When Ru3Si in Pmma is calculated with r²SCAN, the average volume per atom is 13.0 Å^3/atom.

We ran r²SCAN on triclinic Ba6Lu4O16 in P-1 and found that its average volume per atom is 16.5 Å^3/atom.

When orthorhombic Al2CuSbO6 in Pnnm is calculated with r2SCAN+rVV10, the average volume per atom is 10.1 Å^3/atom.

We ran r²SCAN on orthorhombic intermetallic TaSn in Imm2 and found that its average volume per atom is 20.4 Å^3/atom.

When La2ScNi2PtC4 in Cm is calculated with r²SCAN, the average volume per atom is 15.0 Å^3/atom.

We ran r²SCAN on Pt3Si in Pnma and found that its average volume per atom is 14.8 Å^3/atom.

When Ni3Fe5AlCr3O15N in Cm is calculated with r²SCAN, the average volume per atom is 10.1 Å^3/atom.

We ran r²SCAN on monoclinic intermetallic MoNi2Cu in C2/m and found that its average volume per atom is 11.9 Å^3/atom.

When cubic BeAlB (beryllium aluminum boride) in F-43m is calculated with r²SCAN, the average volume per atom is 10.1 Å^3/atom.

When monoclinic Zn4InP5 (zinc indium phosphide) in Pm is calculated with r2SCAN+rVV10, the average volume per atom is 19.8 Å^3/atom.

When Sn2VO5 in P21/c is calculated with r2SCAN+U+rVV10, the average volume per atom is 12.3 Å^3/atom.

When orthorhombic AlOsO4 (aluminum osmium oxide) in Cmmm is calculated with r²SCAN, the average volume per atom is 9.9 Å^3/atom.

We ran r²SCAN on trigonal Ba2N (barium nitride) in P-3m1 and found that its average volume per atom is 35.5 Å^3/atom. As measured, Ba2N (R-3m) has a volume of 35.03 Å³/atom (293 K, diffraction).

We ran r2SCAN+rVV10 on orthorhombic Ru2IrO7 (ruthenium iridium oxide) in Pnna and found that its average volume per atom is 10.5 Å^3/atom.

We ran r²SCAN on orthorhombic TiInC (titanium indium carbide) in Pmmn and found that its average volume per atom is 15.4 Å^3/atom.

When hexagonal SrGe2 (strontium germanide) in P6_3/mmc is calculated with r2SCAN+rVV10, the average volume per atom is 26.1 Å^3/atom. In the lab, SrGe2 (P-3m1) shows a volume of 25.11 Å³/atom (diffraction).

When InTaO2 in Pmm2 is calculated with r²SCAN, the average volume per atom is 17.3 Å^3/atom.

When Sr2FeAuS4 in Pmm2 is calculated with r²SCAN, the average volume per atom is 25.8 Å^3/atom.

When half-Heusler IrHfAs is calculated with r²SCAN, the average volume per atom is 18.8 Å^3/atom.

When hexagonal Fe3Al2Ge (iron aluminum germanide) in P6_3/mmc is calculated with r²SCAN, the average volume per atom is 13.1 Å^3/atom.

We ran r²SCAN on Y7Ge in Pnma and found that its average volume per atom is 31.7 Å^3/atom.

When monoclinic Y6CrGe (yttrium chromium germanide) in C2/m is calculated with r²SCAN, the average volume per atom is 29.1 Å^3/atom.

When rhombohedral LaAcCu2O6 (lanthanum actinium copper oxide) in R32 is calculated with r2SCAN+U, the average volume per atom is 11.8 Å^3/atom.

We ran r2SCAN+U on CdVO3 in Imma and found that its average volume per atom is 13.3 Å^3/atom. Measurements on CdVO3 (Pnma) find a volume of 13.39 Å³/atom (diffraction).